Formula  Symmetry  Case  Method  Calculated smallest direct gap [eV]  measured
reidite (ZrSiO4)  I41/a  (001) surface, 8.0 Å film  DFT (PBE)  4.112  -
alpha-AgGaO2  R-3m  -  DFT (r2SCAN)  2.294  AgGaO2 (Pna21): band gap = 2.19 eV (powder)